crystal  space group  case  lab value  theory  remark  result
LiSr₂ReN₄  P2₁/m  -  -  r2SCAN  -  volume 14.9 Å³ per atom
CuGa2AsTe2  I-4m2  -  -  r2SCAN  -  electronic permittivity by r2SCAN 12.34
Ag₂MgSiS₄  Pmn2₁  (010) facet  -  the study of adsorption in HSE06 (starting from r²SCAN's structures)  -  adsorption energy of O by HSE06 1.59 eV; adsorption energy of S by HSE06 1.34 eV; adsorption energy of O less that of S by HSE06 0.25 eV
Bi₂GeO₅  Cmc2₁  (310) facet  -  band alignment in G0W0 (on r²SCAN's bands)  -  ionisation energy by G0W0 7.75 eV; electron affinity by G0W0 at the most stable face 3.61 eV
BaLaGaO₄  P2₁2₁2₁  -  -  HSE06  -  calculated band gap 5.66 eV
La5Te7  P-1  (12-1) surface  -  r2SCAN  on (12−1), O next to La, H to Te  energy of H2O's fragments side by side in r2SCAN -0.20 eV
InGaO₂  Pbca  -  -  r2SCAN  -  energy of formation -1.51 eV per atom
Na₂ZnPtO₄  P2/c  -  -  a calculation of effective masses (r²SCAN on HSE06's structure, without spin-orbit coupling)  -  distance from the electrons' edge to the other spin's 0.00 eV; electrons' distance to the next band at their edge 0.37 eV; holes' least distance to the next band, among the states near their edge 0.20 eV; hole mass in the lightest direction 2.76 mₑ; hole mass in the heaviest direction 5.02 mₑ; distance from the holes' edge to the other spin's 0.00 eV
Cd₄BeSe₅  I4̄  -  -  LDA  -  volume 24.5 Å³ per atom
Zn2GaO2N  Cmc21  interstitial Cu  -  a hydrogen-like model (on r²SCAN's band mass)  a hydrogen-like estimate  defect's donor level, below the conduction-band bottom 0.03 eV
Ba₃Ga₂N₄  Pnna  -  -  HSE06  -  calculated band gap 2.63 eV
FeAl2O4  I41/amd  -  FeAl2O4 (Fd-3m): volume = 9.69 Å³/atom (diffraction)  r²SCAN+U  -  volume 9.7 Å³ per atom
CsCl-type MnRh  -  -  volume = 14.20 Å³/atom (diffraction)  r2SCAN  -  volume 14.0 Å³ per atom
V₁₂PtGe₃  Pmmm  -  -  r2SCAN  -  volume 13.4 Å³ per atom
VCo₂Ni  R3̄m  (0001) facet  -  r2SCAN  on the VNi3 side of (0001), S nearest to V, H to Ni  barrier to splitting adsorbed H2S in r2SCAN 0.11 eV; transition-state energy for splitting H2S in r2SCAN -0.514 eV
Sb₃AsS₆  Pmc2₁  -  -  HSE06  -  calculated band gap 1.44 eV
Y₆Bi₁₇FeO₃₆  P1  -  -  r2SCAN  -  energy of formation -1.88 eV per atom
Pd₅InAl₂  Cmmm  (010) facet  -  r2SCAN  -  surface energy 1.31 J/m²
Ag2GaAlSe4  I-4  -  -  r2SCAN  -  volume 24.7 Å³ per atom
CaAu₄Zn₂  I4/mmm  -  -  r2SCAN  -  volume 18.2 Å³ per atom
BBO (BaB₂O₄)  Pbcn  -  -  a learned potential, on slabs that it relaxed and DFT didn't  -  mean surface energy of the equilibrium shape, from slabs that a learned potential relaxed and DFT didn't 0.56 J/m²; share of the equilibrium shape on its main form of face, from slabs that a learned potential relaxed and DFT didn't 38 %; flatness of the equilibrium shape, from slabs that a learned potential relaxed and DFT didn't 1.47; elongation of the equilibrium shape, from slabs that a learned potential relaxed and DFT didn't 1.514; sphericity of the equilibrium shape, from slabs that a learned potential relaxed and DFT didn't 0.84
zeta-Fe2N-type ditungsten carbide  -  dilute Ge solute  -  r2SCAN  -  heat of solution of Ge 3.35 eV; heat of solution of Ge at saturation 3.35 eV; change of volume by one atom of Ge 0.7 Å³
AlSiP₃  Pnma  -  -  r2SCAN  -  bulk modulus 92 GPa
MgAs₂O₄  P4₂/mbc  (201) facet  -  r2SCAN  -  surface energy 0.50 J/m²